Calculations on ordered Sn0.5Si0.375Ge0.125 [P3m1] with PBEsol yield a volume of 27.2 Å³/atom. With optPBE-vdW, we obtain for GeSi2Sr3Zn3 [R32] a volume of 24.8 Å³/atom. With HSE06, we obtain for KLi2O4V [I-42m] a volume of 12.6 Å³/atom. With PET-OMat-S (machine-learned potential), we obtain for MoNb3Ru2 [Cmmm] a volume of 16.3 Å³/atom. Calculations on Cr8V [I4/mmm] with MACE-MPA-0 (machine-learned potential) yield a volume of 12.0 Å³/atom. Calculations on CdHg6S2Te8Zn3 [Cm] with PET-OMat-S (machine-learned potential) yield a volume of 32.5 Å³/atom. With PET-OMat-S (machine-learned potential), we obtain for FeNi5P [P4/mmm] a volume of 11.4 Å³/atom. Calculations on Li3PSSe3 [Cm] with PBEsol yield a volume of 21.6 Å³/atom. With PET-OMat-S (machine-learned potential), we obtain for GeNi2Sr [R-3m] a volume of 19.4 Å³/atom. Calculations on CoSnTi4 [P4/mcc] with r2SCAN yield a volume of 17.1 Å³/atom. With MACE-MPA-0 (machine-learned potential), we obtain for Ge4Ni3PtSi4 [I4/mmm] a volume of 15.6 Å³/atom. Calculations on TeZn [Pmmn] with MACE-MPA-0+D3(BJ) (machine-learned potential) yield a volume of 29.1 Å³/atom. As measured, TeZn (F-43m) has a volume of 28.22 Å³/atom (diffraction). Calculations on MgNi5AsP [C2/c] with PBEsol yield a volume of 12.5 Å³/atom. With r2SCAN, we obtain for Ti3V2C5 [C2/m] a volume of 9.6 Å³/atom. Calculations on N3WY [Pmc21] with r2SCAN yield a volume of 12.9 Å³/atom. Calculations on La3Li4O8Sb [I4mm] with HSE06 yield a volume of 14.1 Å³/atom. Calculations on AlFeMnMo [F-43m] with r2SCAN yield a volume of 12.3 Å³/atom. Calculations on NiRh2Ti [P4/mmm] with PET-OMat-S (machine-learned potential) yield a volume of 13.4 Å³/atom. Calculations on Y8Si3Ge5O28 [P1] with SevenNet-0+D3(BJ) (machine-learned potential) yield a volume of 12.9 Å³/atom. Calculations on MnCoPdAu6 [Cm] with PBEsol yield a volume of 15.7 Å³/atom. With PET-OMAD-S (machine-learned potential), we obtain for BiIn [I4/m] a volume of 29.3 Å³/atom. In experiments on BiIn (P4/nmm), the volume is 29.88 Å³/atom (diffraction). Calculations on F6K2NaZn [Fm-3m] with PET-MAD-S 1.6 (machine-learned potential) yield a volume of 13.9 Å³/atom. Calculations on N3Ta2W [P-6m2] with r2SCAN yield a volume of 10.6 Å³/atom. With rev-vdW-DF2, we obtain for AsP2Sb3Sc6 [C2/m] a volume of 22.1 Å³/atom.